Computed values

According to r²SCAN, the (10-10) face of AlCu2Ba (space group R-3m) (slab thickness = 12.3 Å) has an average nearest-neighbor distance of 2.612 Å, a film thickness (nucleus to nucleus) of 11.42 Å and a separation of the closest pair of atoms of 2.375 Å.
At the GLLB-SC level, Cd2TeSe (space group P-4m2) shows an electron effective mass m* of 0.08 m_e.
At the SevenNet-l3i5 (machine-learned potential) level, Pt4Ni4Nb3Ta (space group Pmm2) shows a volume per atom of 14.9 Å^3/atom.
At the r²SCAN level, the (100) face of Ag2LaSi2 (space group I4/mmm) (slab thickness = 6.4 Å) (remark: doubtful) shows an electronic density of states near the Fermi level (within about 0.2 eV) of 0.444 states/eV per atom.
According to PBEsol+DMFT, the (001) surface of CrPd5Au6 (space group Immm) (6.0 Å film) (remark: not the ground state) has a largest screened d-shell local moment in the paramagnetic phase of 4.475 μB and a max. d-shell μ_inst of 4.539 μB.
According to MGGAC, the (100) face of Al8Mo3 (space group C2/m) (slab thickness = 13.5 Å) has an electron work function of 4.11 eV.
According to HSE06, CaSrSeS3 (space group Aem2) has a ΔE_f of -1.46 eV atom⁻¹.
According to HISS, the (100) surface of Zr2TiSi2 (space group P4/mbm) (10.2 Å film) (remark: doubtful: it includes the strain energy of another functional's geometry) has a surface energy per unit area of 2.58 J/m².
According to HSE06, neutral antisite sulfur on the selenium sublattice (site 5 of 5) in a sheet of Sn4TiS5Se5 (periodic cell with 30 atoms) (remark: doubtful) has an ionisation energy of 6.63 eV.
In the lab, ZnMoO4 (P2/c) shows an optical gap of 3.17 eV (at an unstated temperature, by optical absorption, on a powder of microcrystals). At the DSH level, ZnMoO4 (space group P2/c) shows a computed largest spacing between adjacent energy levels near the Fermi level of 4.283 eV and a computed energy gap between occupied and unoccupied states of 4.283 eV.
According to r²SCAN, a substitutional germanium impurity at the gallium site in GaCo3Mn2 (space group P-3m1) (substitution level 1/6) has an electronic density of states near the Fermi level (within about 0.4 eV) of 0.749 states/eV per atom, a spin polarization near E_F of 30.11 %, a net spin magnetic moment per cell of 50.55 μB and a maximum local spin moment of 3.103 μB.
According to HSE06, a substitutional phosphorus impurity at the vanadium site (site 1 of 3) in V3Ba2O9 (space group P21) (substitution level 1/6) (remark: doubtful) has a computed largest spacing between adjacent energy levels near the Fermi level of 2.883 eV.